Calculations on Mn2Co2N (Cmmm) with PBEsol yield a mean density of states in a window of roughly ±0.2 eV centred on EF of 0.735 states/eV per atom, a spin polarization around the Fermi energy of 29.94 % and a maximum site-projected spin moment of 2.424 Bohr magnetons. Experimentally, Si3N4 (P63/m) has a formation enthalpy of -828 kJ/mol (powder, 298.15 K, fluorine combustion calorimetry). With PBE, we obtain for beta-Si3N4 (P63/m) (remark: doubtful) a formation energy from the elements of -1.01 eV per atom. With PBE, we obtain for CsKClI (R3m) a total (electronic + ionic) dielectric constant of 6.3. Calculations on an atomically thin sheet of SnMoSe₄ (uniaxially strained in-plane by +2.4%, normal to a shortest lattice vector) with RPBE yield a mean density of states in a window of roughly ±0.2 eV centred on EF of 0.327 states/eV per atom. Calculations on VSn₃S₆Se₂ (P2/m) ((001) biaxial strain, ε = -0.8%) with PBE+D3(BJ) yield a unit-cell edge length a of 6.342 angstrom, a b of 3.552 angstrom, a cell length c of 11.64 angstrom, a crystallographic density Dx of 4.798 g/cm^3, an average distance from each atom to its closest neighbor of 2.516 angstrom and a shortest center-to-vertex distance in the V coordination polyhedron of 2.417 angstrom. Calculations on Sc₂AlN₃ (I4/mmm) ((110) biaxial strain, ε = +1.2%) with LDA yield an atomic volume of 10.3 A^3/atom. With SevenNet-l3i5 (machine-learned potential), we obtain for CuPt-ordered Ga₂PAs (R3m) an atomic volume of 22.1 A^3/atom. Calculations on PdAu (R3̄m) with rev-vdW-DF2 (remark: doubtful: the average over energy may be far from the value at the Fermi level itself, and can even change the other way) yield a mean density of states in a window of roughly ±0.2 eV centred on EF of 0.671 states/eV per atom. With PBE, we obtain for V₄CN₃ (Cmmm) (cell parameters taken from Nb₄CN₃) a mean density of states in a window of roughly ±0.2 eV centred on EF of 0.959 states/eV per atom and a spin polarization around the Fermi energy of 38.51 %. With HSE03, we obtain for an atomically thin sheet of InGaSSe (uniaxial Δa/a0 = +2%, with a the shortest lattice vector) (remark: doubtful) an ionization energy of 6.39 eV. With PBE, we obtain for PtNiSi2 (Pmc21) (at 10 GPa) an atomic volume of 13.1 A^3/atom. With rSCAN, we obtain for Ti₃MoS₂Se₆ (P3m1) a mean density of states in a window of roughly ±0.4 eV centred on EF of 0.208 states/eV per atom. Experimentally, unstrained Ni3Fe (Pm-3m) has a volume of 11.14 Å³/atom (diffraction). With revPBE, we obtain for Ni₃Fe (C2/m) ((001) biaxial strain, ε = -0.5%) an atomic volume of 11.3 A^3/atom. With PBE, we obtain for hedenbergite (CaFeSi₂O₆) (NSP calculation) a theoretical minimum vertical band gap of 1.057 eV. With rSCAN, we obtain for Co₃Ni₅B₄ (Amm2) ((001) biaxial strain, ε = -3%) a mean density of states in a window of roughly ±0.4 eV centred on EF of 0.684 states/eV per atom, a spin polarization around the Fermi energy of -44.60 % and a maximum site-projected spin moment of 1.373 Bohr magnetons. Calculations on ZnPbO₂ (P4mm) with rev-vdW-DF2 yield a crystallographic density Dx of 7.724 g/cm^3, an average distance from each atom to its closest neighbor of 2.118 angstrom, a unit-cell edge length a of 4.009 angstrom, a cell length c of 4.074 angstrom and a mean Zn-site bond distance (CN = 4) of 2.033 angstrom.